{"compound": "Co3Ni5Si3Ge", "space_group": "Pm", "system": "applied [001]–[100] shear of +2.25%", "method": "GFN1-xTB (tight binding)", "strain energy Es [meV atom⁻¹]": 0.391, "σ_shear [GPa]": 0.533}
{"compound": "CoPt", "space_group": "Pm-3m", "system": "at 6 GPa", "method": "EAM (force field)", "volume per atom [Å³/atom]": 12.1, "experimental value": "CoPt (P4/mmm) at ambient pressure: volume 13.34 Å³/atom (diffraction)"}
{"compound": "InGaS2", "system": "ultrathin sheet, at the lattice parameters of InGaSe2", "method": "PBEsol+SOC", "remark": "doubtful", "ionisation energy [eV]": 6.19}
{"compound": "In2AlGaO6", "space_group": "R3", "system": "+0.75% shear strain between [1-100] and [0001]", "method": "DFT (LDA)", "effective mass of electrons [m0]": 0.23}
{"compound": "Li2ZnV3O8", "space_group": "P31c", "method": "DFT (r2SCAN)", "magnetic moment per atom [μB per atom]": 0.21}
{"compound": "CdSnCl6", "system": "ultrathin sheet", "method": "HSE06+D3(BJ)", "ionisation energy [eV]": 8.98}
{"compound": "fcc Ir", "space_group": "Fm-3m", "method": "CHGNet 0.3.0 (machine-learned potential)", "bulk elastic modulus [GPa]": 351, "experimental value": "bulk modulus 360 GPa (fcc, 300 K, MgO pressure medium, to 35 GPa, XRD compression)"}
{"compound": "Sb2S3", "system": "ultrathin sheet", "method": "r²SCAN+rVV10", "ionisation energy [eV]": 6.06}